Q: What does the study of a defect (r2SCAN+rVV10, against HSE06's band edges) give for a substitutional silicon impurity at the arsenic site in CuAu-type InGaAs<sub>2</sub>?
A: The defect formation energy E<sub>f</sub> (E<sub>F</sub> at midgap, most favorable chemical potentials) is 0.77 eV.

Task: estimate the r2SCAN+rVV10 result for tetragonal Pb1 Pr2 Se4 (space group I-42d, #122).
Answer: mean atomic volume 26.5 Å3/atom

Q: What does r2SCAN meta-GGA give for a (001)-oriented surface of intermetallic Tm<sub>13</sub>In<sub>2</sub> (space group C2/m)?
A: The surface energy σ is 1.06 J/m².

Task: estimate the r2SCAN meta-GGA result for intermetallic Hf<sub>4</sub>Mn<sub>2</sub>In<sub>5</sub> (space group P2/m).
Answer: G 55 GPa and elastic modulus (E) 138 GPa

Q: What does r2SCAN meta-GGA give for a (110)-oriented surface of intermetallic Co<sub>12</sub>Pt<sub>17</sub> (space group I-43m)?
A: The surface energy σ is 1.78 J/m².

Task: estimate the r2SCAN meta-GGA result for strontium tin selenide (Sr<sub>2</sub>SnSe<sub>4</sub>) (space group Ama2).
Answer: G 15 GPa and elastic modulus (E) 38 GPa

Task: estimate the r2SCAN+rVV10 result for Co2ReTe4 (space group C2/m).
Answer: E<sub>exf</sub> per unit area 23.4 meV/Å²

Task: estimate the r2SCAN+rVV10 result for dysprosium chromium selenide (DyCrSe<sub>3</sub>) (space group Pnma) (remark: 4f moments left out; the magnetic order is undecided).
Answer: total magnetic moment per atom 0.00 Bohr magnetons per atom

Task: estimate the HSE06 hybrid DFT result for alpha-cristobalite GeO<sub>2</sub>.
Answer: computed energy gap 5.45 eV
When GeO2 (rutile, P42/mnm) is measured, the band gap is 4.6 eV (single crystal, spectroscopic ellipsometry).

Q: What does r2SCAN meta-GGA give for the (001) surface of Mo5Ge3 (space group I4/mcm)?
A: The surface energy σ is 1.85 J/m².

Q: What does r2SCAN meta-GGA give for Be<sub>2</sub>Ge<sub>2</sub>AsP<sub>3</sub> (space group C2)?
A: The total magnetic moment per atom is 0.00 Bohr magnetons per atom.

Task: estimate the r2SCANh result for YBi17In6O36 (space group P1).
Answer: mean atomic volume 16.3 Å3/atom

Q: What does r2SCAN meta-GGA give for Ca<sub>16</sub>RuSi<sub>7</sub>O<sub>32</sub> (space group P1)?
A: The formation energy is -3.17 eV per atom.

Q: What does HSE06 hybrid DFT give for Bi<sub>4</sub>GeTe<sub>6</sub>S (space group P-3m1)?
A: The computed minimum direct band gap is 0.76 eV.

Q: What does r2SCAN meta-GGA give for a (010)-oriented surface of rhodium aluminum arsenide (Rh<sub>5</sub>Al<sub>2</sub>As) (space group Pbam)?
A: The surface energy σ is 2.03 J/m².

Task: estimate the r2SCAN meta-GGA result for titanium osmium phosphide (TiOsP) (space group P-62m).
Answer: calculated density 10.77 g cm⁻³, energy relative to the most stable decomposition products 19 meV per atom, cohesive energy of the solid 6.28 eV per atom and total density of states (TDOS) at E<sub>F</sub> 0.80 per eV per atom

Task: estimate the r2SCAN meta-GGA result for intermetallic VW<sub>3</sub> (space group Fm-3m).
Answer: G 125 GPa and elastic modulus (E) 329 GPa

Q: What does r2SCAN meta-GGA give for indium tin telluride (In<sub>2</sub>SnTe) (space group P-4m2)?
A: The mean atomic volume is 36.6 Å3/atom.

Q: What does GGA-PBEsol give for scandium zirconium oxide (Sc<sub>2</sub>Zr<sub>5</sub>O<sub>13</sub>) (space group R3)?
A: The formation energy is -3.52 eV per atom.

Q: What does r2SCAN+U give for calcium bismuth chromium oxide (Ca<sub>2</sub>BiCrO<sub>6</sub>) (space group P2<sub>1</sub>/c)?
A: The mean atomic volume is 12.2 Å3/atom.

Q: What does r2SCAN meta-GGA give for the neutral yttrium vacancy in X2-Y<sub>2</sub>SiO<sub>5</sub>?
A: The change in net magnetic moment per vacancy is 1 μB.

Q: What does r2SCAN meta-GGA give for a (101)-oriented surface of Ti<sub>4</sub>ON (space group I4<sub>1</sub>md)?
A: The surface energy σ is 1.93 J/m².

Q: What does r2SCAN+rVV10 give for CuAlSeS (space group I2<sub>1</sub>2<sub>1</sub>2<sub>1</sub>)?
A: The G is 34 GPa and the elastic modulus (E) is 90 GPa.

Q: What does HSE06 hybrid DFT give for Sn2Ta2O7 (space group Fd-3m)?
A: The computed minimum direct band gap is 2.46 eV.